formula; space group; system; functional; remark; volume per atom [A^3/atom]; measured
indium; P6₃/mmc; input structure in space group P63/mmc; PET-OMat-S (machine-learned potential); -; 27.6; In (I4/mmm): volume 26.02 Å³/atom (diffraction)
Pb2TiSnO6; Pmm2; -; MACE-MPA-0 (machine-learned potential); -; 13.7; -
beta′-NbRu; -; -; r²SCAN; -; 15.8; volume 15.88 Å³/atom (diffraction)
AuAg₂Sn; Pmm2; -; GGA-PBEsol; -; 18.8; -
AuCuSn₈; C222; [100] axis strained uniaxially by -1%; MACE-MPA-0 (machine-learned potential); -; 25.4; -
CdI2-type magnesium iodide; -; -; r²SCAN+D3(BJ); -; 34.2; volume 34.18 Å³/atom (150 K, diffraction)
Zn4S3Se; P3m1; +1% biaxial strain in the (0001) plane; Stillinger-Weber (force field); -; 20.8; -
Zn₄Se₂TeS; Amm2; -; r²SCAN; -; 23.3; -
Hf₂ZrNbS₈; P-4m2; -; GGA-PBEsol; -; 19.3; -
aluminum niobate; P-4m2; -; SevenNet-0 (machine-learned potential); -; 10.1; -
orthorhombic magnesium silicon nitride; -; [010] axis strained uniaxially by +2.4%; PBE+D3(BJ); -; 10.6; -
TaW₂Mo; C2/m; 67% unlike-species pairs, C2/m ordering; GGA-PBEsol; -; 16.0; -
half-Heusler NiZnSb; -; -; LDA; -; 16.1; -
Cu₂AsBr; P3m1; -; PBE+D3(BJ); -; 20.2; -
inverse Heusler Mn₂CoAl; F-43m; -; GGA-PBEsol; doubtful; 11.2; -
WMoO₆; P4cc; 2.5 GPa; SevenNet-0 (machine-learned potential); -; 13.7; -
Li2TaNbO6; R-3; -1.2% biaxial strain in the (0001) plane; MACE-MPA-0 (machine-learned potential); -; 10.9; -
β-titanium; -; -; PET-OMat-S (machine-learned potential); -; 17.2; volume 17.68 Å³/atom (298 K, diffraction)
TiCo; Pm-3m; biaxial ε∥ = -1.5%, (001) plane; LDA; not the ground state; 12.2; -
AgCu₂Sn; Pm; [010] axis strained uniaxially by -1.6%; LDA; -; 14.8; -
In2GaSe4; P3m1; -; vdW-DF-C09; -; 27.9; -
Ga3AlN4; P3m1; -; PET-OMat-S (machine-learned potential); -; 11.5; -
cadmium selenate; Cmcm; -; r²SCAN; -; 14.3; -
alpha-diniobium carbide; Pnma; [010] axis strained uniaxially by -0.8%; vdW-DF-cx; -; 13.8; -
MgZn; Pm-3m; -; AM05; -; 17.4; -
Mg10TlIn; C2; -; GGA-PBEsol; -; 22.6; -
PbMgSSe; R3m; -; GGA-PBEsol; -; 22.9; -
LuSc₃AlN₅; R3m; -; GGA-PBE; -; 11.3; -
D023 MnPd₃; I4/mmm; ferromagnetic; GGA-PBE; -; 15.1; MnPd3 (I4/mmm): volume 14.83 Å³/atom (diffraction)
TiMoN₂; P-6; [11-20] axis strained uniaxially by +2%; r²SCAN; -; 10.6; -
ferroelectric LiTaO3; R3c; -; GGA-PBE; -; 10.9; volume 10.56 Å³/atom (diffraction)
Cd3S2Se; P3m1; -1% uniaxial strain along [0001]; GGA-PBEsol; -; 25.8; -